{"formula": "ordered Ga0.25Al0.75As", "sg": "#160", "case": "neutral arsenic vacancy (site 6 of 8), 48-atom cell", "xc": "r2SCAN", "remark": "doubtful", "net spin moment of the cell [μB]": 1, "largest spin moment on one atom [μB]": 0.125}
{"formula": "(0 0 1) BaAgInP2 surface", "sg": "#12", "case": "9.1 Å film", "xc": "HSE06", "surface energy [J/m2]": 0.32}
{"formula": "sodium sulfite", "sg": "#147", "case": "neutral oxygen vacancy, 36-atom cell, from the pure elements", "xc": "HSE06", "remark": "doubtful: it includes the strain energy of another functional's geometry", "formation energy [eV]": 3.91}
{"formula": "Rb4Au2O", "sg": "C2/m", "case": "(010) surface, 6.5 Å film", "xc": "HISS+SOC", "remark": "doubtful: it includes the strain energy of another functional's geometry", "surface energy [J/m2]": 0.13}
{"formula": "PbFCl-type BaFI", "xc": "PBEsol", "volume [Å³/atom]": 28.1, "lab value": "volume 28.74 Å³/atom (diffraction)"}
{"formula": "TiZn", "sg": "P4/mmm", "case": "(101) surface, 4.5 Å film", "xc": "r2SCAN", "work function [eV]": 4.29}
{"formula": "AgTaO3", "sg": "P4/mbm", "case": "(100) surface, 8.3 Å film", "xc": "r²SCAN+rVV10", "calculated band gap [eV]": 2.37}
{"formula": "Ag3TaSSe3", "sg": "#160", "xc": "PBEsol", "volume [Å³/atom]": 27.9}
{"formula": "(1 0 0) InGa4P2As3 surface", "sg": "#119", "case": "6.0 Å film", "xc": "r2SCAN", "surface energy [J/m2]": 0.80}
{"formula": "CdHg3ZnSe5", "sg": "#44", "case": "chlorine dopant on a selenium site (site 4 of 5), 1 in 15", "xc": "HSE06", "calculated widest gap near the Fermi level [eV]": 0.458, "calculated gap between filled and empty levels [eV]": 0.000}
{"formula": "Au2Zn2In", "sg": "#139", "case": "neutral gold-on-zinc antisite, 25-atom cell", "xc": "HSE06", "density of states within about 0.4 eV of the Fermi level [states/eV per atom]": 0.288}
{"formula": "HPbOI", "case": "phosphorus dopant on an oxygen site in a sheet, 25% P", "xc": "r2SCAN", "calculated widest gap near the Fermi level [eV]": 1.366, "calculated gap between filled and empty levels [eV]": 0.000}
{"formula": "zinc blende gallium nitride", "sg": "#216", "case": "chlorine dopant on a nitrogen site, 1 in 16", "xc": "r2SCAN", "remark": "doubtful", "net spin moment of the cell [μB]": 0.370, "largest spin moment on one atom [μB]": 0.018}
{"formula": "(1 0 1) RhAl8 surface", "sg": "#139", "case": "10.7 Å film", "xc": "HSEsol", "remark": "doubtful: it includes the strain energy of another functional's geometry", "surface energy [J/m2]": 1.17}
{"formula": "LaInPo2", "sg": "#38", "case": "thallium dopant on an indium site, 1 in 6", "xc": "r2SCAN", "calculated widest gap near the Fermi level [eV]": 0.319, "calculated gap between filled and empty levels [eV]": 0.319}
{"formula": "(11-20) Cu7Al surface", "sg": "#166", "case": "3.9 Å film", "xc": "LDA", "remark": "doubtful: it includes the strain energy of another functional's geometry", "surface energy [J/m2]": 1.86}